Simulation summary

a NiCo₂Si₆(112̄0) slab (space group P3̄m1, no. 164) (7.5 Å thick layer) was studied in BLYP, where its work function Φ equals 4.65 eV.

A 2D sheet of BiSb₃Te₆ (space group Cm, no. 8) (layer number N = 1) was studied in PBE+D3(BJ), where its calculated band gap equals 0.80 eV. Experiment gives bulk BiSb3Te6 (alloy, R-3m) a band gap of 0.17 eV (FTIR absorption edge).

Within DFT-LDA, a Ge atom occupying a P lattice site (Ge_P) in zinc-blende BP (space group F4̄3m, no. 216) (site fraction 1/27) (remark: doubtful: it includes the strain energy of another functional's geometry) is found to have a substitution energy E_sub of 2.29 eV.

Within PBEsol+D3(BJ), a 2D sheet of rhombohedral Bi₂Se₃ (layer number N = 1) is found to have an electron affinity χ of 4.86 eV.

ScInAl₂N₄ (space group P2/m, no. 10) was studied in DFT (PBE), where its length of lattice vector a equals 5.293 Å, its b-axis lattice constant equals 3.084 Å and its cell parameter along the c axis equals 5.370 Å.

Neutral Sc on the Mg site (Sc_Mg) (7-fold site) in RbMg₄ScAs₄ (space group P2/m, no. 10) (30-site supercell) was studied in DFT (PBEsol), where its avg. 1NN radial relaxation around the defect (+ outward, − inward) equals 0.013 Å and its maximum atomic displacement in the host lattice equals 0.175 Å.

Within MS2, Zn substituting for Cu in TiPtCuAl3 (space group Amm2) (25% Zn) is found to have an average DOS within approximately ±0.4 eV of the Fermi level of 0.462 states/eV per atom.

A sheet of Ni2SbPS6 (space group P31m) (1 layer) was studied in HSE06 hybrid DFT, where its calculated band gap equals 0.00 eV.

Within HSE06@PBE, a neutral O vacancy (site 1 of 3) in GeSi2O6 (space group C2) (36-atom cell) is found to have a calculated width of the largest electronic gap close to E_F of 6.117 eV and a calculated electronic gap between occupied and empty levels of 6.117 eV.

Within vdW-DF-C09, a Ta₂VC₃(101̄0) slab (space group P3̄m1, no. 164) (10.8 Å thick layer) is found to have an average DOS within approximately ±0.2 eV of the Fermi level of 0.383 states/eV per atom.

a Mo₂C(010) slab (space group Pbcn, no. 60) (9.0 Å thick layer) was studied in DFT (PBE), where its work function Φ equals 3.78 eV. Measurements on Mo2C (phase not stated) find a work function of 4.74 eV.

Within DFT (PBEsol), LiCa₂Mg₂B₃N₆ (space group Fmmm, no. 69) is found to have a v_t (polycrystal) of 3.937 km s⁻¹ and an elastic-constant Debye temperature T_D of 586.8 K.